SevenNet-0 (machine-learned potential) run on Ag₄HClBr₂ (#10) finished: G_VRH = 8.03 GPa, Hill-averaged Young's modulus = 22.72 GPa, VRH Poisson's ratio = 0.414, aggregate compressional wave velocity VP = 2.961 km/s, speed of sound (shear waves, polycrystal) = 1.132 km/s, Debye temperature (elastic) = 139.0 K
TASK run on MgSnS₂ (#186) finished: effective mass of electrons = 0.50 m0
r2SCAN+D3(BJ) run on HfZrTiS₆ (#8), -2.4% uniaxial strain parallel to [010] finished: lattice constant a = 13.27 Å, unit cell dimension b = 3.491 Å, cell parameter along the c axis = 8.494 Å, mass per unit volume = 4.458 g/cm3, average nearest-neighbor distance = 2.476 Å, d_min(Zr–first shell) = 2.530 Å
HISS run on TiMnRhGe (#216), biaxially strained by +1.6% in the (001) plane finished: calculated min. direct gap = 1.942 eV, E_strained − E_unstrained = 8.983 meV atom⁻¹, mean in-plane stress σ∥ (positive = tensile) = 6.813 GPa
PET-MAD-S 1.6 (machine-learned potential) run on Ta₃TiW₄ (#65) finished: minimum optical phonon frequency ω_min at the Γ point (imaginary modes negative) = 110.1 1/cm
r²SCAN run on WPt₂Cu (#123), biaxially strained by -1.5% in the (100) plane finished: mean atomic volume = 14.1 Å³/atom
SevenNet-0 (machine-learned potential) run on Rb₂ZnO₂ (#139) finished: formation enthalpy = -1.28 eV per atom
r²SCAN run on LaAgMoWO8 (I-4) finished: mean atomic volume = 14.0 Å³/atom
GGA-PBEsol run on YPd₆Zn (#123) finished: elastic modulus C33 = 197.1 GPa, elastic modulus C44 = 80.49 GPa, VRH Poisson's ratio = 0.363, aggregate compressional wave velocity VP = 4.612 km/s, speed of sound (shear waves, polycrystal) = 2.139 km/s, Debye temperature (elastic) = 287.8 K
r²SCAN run on MgZnTe₂ (#115), biaxially strained by -0.75% in the (001) plane finished: out-of-plane strain ε⊥ for the (001) orientation = 0.858 %
GGA-PBEsol run on BaScF5 (P4/mmm) finished: minimum optical phonon frequency ω_min at the Γ point (imaginary modes negative) = 91.95 1/cm, mean electronic dielectric constant ε∞ = 2.966, directionally averaged long-wavelength refractive index = 1.722, Δn (ne − no) = -0.050
r²SCAN run on BaIrNiAu (#160), lattice fixed to that of BaIrNiCu finished: phonon resistivity ρph perpendicular to c at T = 300 K = 14.29 μΩ cm, phonon-limited resistivity along the c axis at 300 K = 47.45 μΩ cm, total EPC strength λ = 0.183, electron mean free path at 300 K = 15.34 nm
HISS+SOC run on PtAu₃ (#12) finished: calculated band gap Eg = 0.00 eV
TPSS run on MgSc₂Pd₃ (#123), +2.4% uniaxial strain parallel to [110] (remark: doubtful) finished: DOS within ~0.2 eV of EF = 0.502 states/eV per atom
PET-MAD-S 1.6 (machine-learned potential) run on NbTa₂ (#227) (remark: without LO-TO splitting) finished: highest optical phonon frequency at Γ = 285 1/cm
PET-OMat-S (machine-learned potential) run on TaSi₅C₆ (#156) (remark: doubtful: the cell is unstable against strain in DFT) finished: bulk elastic modulus = 202 GPa
GGA-PBEsol run on MgV₂S₆ (#12), biaxially strained by -3% in the (001) plane finished: minimum optical phonon frequency ω_min at the Γ point (imaginary modes negative) = 77.32 1/cm
GGA-PBEsol run on Ti₂Ag (#139) finished: formation enthalpy = -0.08 eV per atom; vs experimental value: formation enthalpy = -6.901 kJ/mol (powder, direct synthesis calorimetry)
SevenNet-l3i5 (machine-learned potential) run on MgZnSe₂ (#160) finished: minimum optical phonon frequency ω_min at the Γ point (imaginary modes negative) = 47.95 1/cm
DD-r2SCANH+SOC run on HfO2 (P42/nmc), +2% uniaxial strain along [110], other dimensions held finished: calculated band gap Eg = 7.04 eV; vs experimental value: unstrained HfO2 (monoclinic, P21/c): band gap = 5.31 eV (powder, 300 K, diffuse reflectance)
DFT-LDA run on TaCrSiC₃ (#156), lattice fixed to that of TaMoSiC₃ finished: DOS within ~0.2 eV of EF = 0.487 states/eV per atom, near-EF spin polarization = 22.69 %, highest spin moment of any atom = 1.650 Bohr magnetons
r²SCAN run on Ti₅Te (#65) finished: calculated band gap Eg = 0.00 eV
GGA-PBEsol run on Cd₄SSeTe₂ (#121) finished: effective mass of electrons = 0.05 m0
SevenNet-l3i5 (machine-learned potential) run on Li₂Ca₂SbBi (#187) finished: G_VRH = 17.81 GPa, Hill-averaged Young's modulus = 45.51 GPa, elastic modulus C11 = 72.77 GPa, elastic modulus C12 = 28.19 GPa, elastic modulus C13 = 25.03 GPa, elastic modulus C33 = 33.06 GPa
PET-MAD-S 1.6 (machine-learned potential) run on Zn₃SeTe₂ (#115) finished: mean atomic volume = 26.5 Å³/atom
MACE-MPA-0 (machine-learned potential) run on Sr₂Hf₃O₈ (#12) finished: mean atomic volume = 15.4 Å³/atom
r²SCAN run on Sc6TeO12 (R-3) finished: maximum zone-centre phonon frequency ω_max of the modelled cell = 755.8 1/cm
SG4 run on CaPbF₆ (#225), at 4 gigapascals finished: calculated min. direct gap = 4.007 eV
GGA-PBEsol run on SiC (#44), at 2 gigapascals finished: minimum optical phonon frequency ω_min at the Γ point (imaginary modes negative) = 302.1 1/cm
SG4 run on TaVN₂ (#150) finished: DOS within ~0.4 eV of EF = 0.285 states/eV per atom
r²SCAN run on CaAg₂Se₂ (#164) finished: minimum optical phonon frequency ω_min at the Γ point (imaginary modes negative) = 66.53 1/cm
HSE run on GaBNP (#156), at 6 gigapascals finished: calculated band gap Eg = 1.58 eV